Computed values

PET-OMAD-S (machine-learned potential) run on CaGaGeH (P3m1), -1% biaxial strain in the (0001) plane (remark: without LO-TO splitting) finished: highest optical phonon frequency at Γ = 1173 cm⁻¹
MACE-MPA-0+D3(BJ) (machine-learned potential) run on cubic GaAs (remark: without LO-TO splitting) finished: highest optical phonon frequency at Γ = 259 cm⁻¹ [measured: highest zone-centre phonon = 267.5 cm⁻¹ (zone-centre TO phonon)]
MACE-MPA-0 (machine-learned potential) run on tetragonal ScPO4 (I-4, tetragonal), on the lattice of AlPO4 (remark: without LO-TO splitting) finished: highest optical phonon frequency at Γ = 985 cm⁻¹
r²SCAN run on rhombohedral TlBiS2 (R-3m, rhombohedral) (remark: without LO-TO splitting) finished: highest optical phonon frequency at Γ = 242 cm⁻¹